First-principles data

According to HSE06, Hg2Zn3S3Te2 (R3m) (on the lattice of Cd2Zn3S3Te2) has a computed bandgap energy of 0.00 eV.
At the PBEsol level, BaMgAuGa2 (Imm2, No. 44) shows a V/N of 23.0 Å3/atom.
According to r2SCAN, ordered Sn0.125Ge0.875 (I-42m, No. 121) has a V/N of 19.9 Å3/atom.
At the PBEsol level, SrAg (R-3m, No. 166) (remark: without LO-TO splitting) shows a highest phonon wavenumber at q = 0 (without LO–TO splitting) of 163 cm-1.
At the r2SCAN level, Pb5SnS4Se2 (P-3m1, No. 164) (-1.2% biaxial strain in the (11-20) plane) shows a unit cell dimension a of 4.226 Å, a cell parameter along the c axis of 20.60 Å, a ρ of 7.434 g cm⁻³, a mean nearest-neighbour distance of 2.959 Å, a minimum first-shell distance around Se of 3.033 Å and a maximum distance from Se to its first-shell neighbors of 3.061 Å.
At the LDA level, ZnGa2S2Te2 (P1, No. 1) shows a V/N of 24.3 Å3/atom.
According to EAM (force field), Ti2WCu6 (P6/mmm, No. 191) has a Voigt–Reuss–Hill shear modulus of 48.49 GPa, a VRH Young's modulus of 128.8 GPa, a single-crystal elastic constant C11 of 213.6 GPa, a single-crystal elastic constant C12 of 91.66 GPa, a single-crystal elastic constant C13 of 66.01 GPa and a single-crystal elastic constant C33 of 249.6 GPa.
According to HSE06+D3, Sr2TeBr2 (R-3m) (+0.75% uniaxial strain along [0001]) has a mean transverse strain ε_trans of -0.107 %.
At the PBEsol level, CuAlSiSe4 (I-4) shows a static k value of 10.5.
In the lab, HgSe (F-43m) shows a Poisson's ratio of 0.361 (isotropic average of measured elastic constants) and a Debye temperature of 151 K (from elastic constants, 10 MHz pulse-echo elastic constants). According to PET-OMAD-S (machine-learned potential), cinnabar-type HgSe has a single-crystal elastic constant C44 of 18.03 GPa, a Poisson's ratio (Hill) of 0.300, a longitudinal sound velocity v_l (polycrystalline) of 2.267 km s⁻¹, a transverse wave speed c_T in a polycrystalline solid of 1.212 km s⁻¹ and a Debye temperature from elastic constants of 137.2 K.
At the HSE06 level, Ag2SiSe3 (P2_1/c, No. 14) shows a computed bandgap energy of 1.72 eV.
According to MS0, AuSnBi (F-43m, No. 216) (remark: doubtful) has a density of states N(E) averaged over approximately E_F ± 0.2 eV of 0.351 states/eV per atom.
At the PBEsol+D3 level, Ba2SrIn4O9 (R32, No. 155) shows a V/N of 15.2 Å3/atom.
According to HSE06, BaAlSiN3 (P2_1, No. 4) has a formation energy from the elements of -1.25 eV atom⁻¹.
According to PBEsol, ordered K0.5Rb0.5AlO2 (I-4, No. 82) has a bulk elastic modulus of 72 GPa.
According to optB88-vdW, Ti2Ir2BiSb (P-4m2, No. 115) has a wavenumber of the lowest-lying optical phonon at the Brillouin zone centre (negative if imaginary) of 64.19 cm-1.
At the HSE06 level, CuO (I41/a) (on the lattice of AgO) shows a computed bandgap energy of 0.66 eV.
According to PBEsol, Zr6AgAuZn4 (I4/mmm, No. 139) (remark: doubtful: the cells may differ in a second way, such as a distortion that only some of them made, so their differences needn't come from the stated change) has a density of states N(E) averaged over approximately E_F ± 0.4 eV of 0.919 states/eV per atom, a maximum zone-centre vibrational frequency of the computational cell of 237.6 cm-1 and a mixing energy relative to Zr3AgZn2 and Zr3AuZn2 in the P4/mmm structure of -4.084 meV atom⁻¹.
According to optB88-vdW, LaSc2F3At6 (Cm, No. 8) (remark: doubtful: it includes the strain energy of another functional's geometry) has a formation energy from the elements of -2.21 eV atom⁻¹.
At the rev-vdW-DF2 level, ordered In0.75Ga0.25Se0.5S0.5 (R3m, No. 160) (+1% biaxial strain in the (0001) plane) shows a strain energy of 1.333 meV atom⁻¹ and an average of the two in-plane principal stresses (tension taken as positive) of 0.837 GPa.
According to rev-vdW-DF2, Sc5C3N (P6_3mc, No. 186) (+1.5% shear strain between [0001] and [1-100]) (remark: doubtful: the gap is so narrow that the bands may be crossed or inverted) has a computed bandgap energy of 0.05 eV.
At the LDA level, MoMn2Al (Fm-3m, No. 225) shows a density of states N(E) averaged over approximately E_F ± 0.2 eV of 0.900 states/eV per atom, an average Fermi velocity of 2.108 10⁵ m/s, a near-E_F spin polarization of -77.34 % and a max. atomic spin moment m_s of 0.685 μ_B.
According to DD-r²SCANH+SOC, Hf2ZrS4Se2 (Cm, No. 8) has a computed bandgap energy of 1.64 eV.
According to PBEsol, BeCdSe2 (Cm, No. 8) (at 1 GPa) has a computed bandgap energy of 1.52 eV.
According to PET-OMat-S+D3(BJ) (machine-learned potential), Sc2SbAsO6 (R3m, No. 160) (+1.6% biaxial strain in the (10-10) plane, other dimensions held) (remark: without LO-TO splitting) has a highest phonon wavenumber at q = 0 (without LO–TO splitting) of 721 cm-1.
At the r2SCAN level, GeSi5C5Sn (P3m1, No. 156) (at 10 GPa) shows a unit cell dimension a of 3.181 Å, a cell parameter along the c axis of 16.36 Å, a ρ of 4.537 g cm⁻³, a mean nearest-neighbour distance of 1.912 Å, a minimum first-shell distance around C of 1.808 Å and a maximum distance from C to its first-shell neighbors of 2.158 Å.
At the HSE06 level, ordered W1.5Mo0.5AlC (P3m1, No. 156) (on the lattice of Nb3MoAl2C2) shows a computed bandgap energy of 0.00 eV.
Experimentally, Si0.5Ge0.5 (alloy, amorphous) has an optical gap of 1.43 eV (film, hydrogenated a-Si,Ge:H, about 50 at.% Ge, magnetron sputtered, Tauc plot). According to M08-HX, wurtzite Si0.5Ge0.5 (P6_3mc, No. 186) (+1.2% biaxial strain in the (0001) plane) has a computed bandgap energy of 2.80 eV.
According to PBEsol, NaAuBaTeSe (P2, No. 3) (-2.4% uniaxial strain along [010]) has a computed bandgap energy of 1.83 eV.
According to r2SCAN, YCo2BGe (I4mm, No. 107) has a density of states N(E) averaged over approximately E_F ± 0.2 eV of 0.452 states/eV per atom, a directionally averaged bare plasma frequency of 4.403 eV, a ħω_p,ab of 3.580 eV, an ω_p ∥ c of 5.702 eV, an orientation-averaged ρλ product of 12.38 10⁻¹⁶ Ω m² and a (ρλ)_ab of 19.01 10⁻¹⁶ Ω m².
According to PBE0, Mg3O2Se (Cc, No. 9) has a V/N of 15.4 Å3/atom.
At the HSE12+SOC level, alpha-PbO2 shows a computed min. direct gap of 0.837 eV.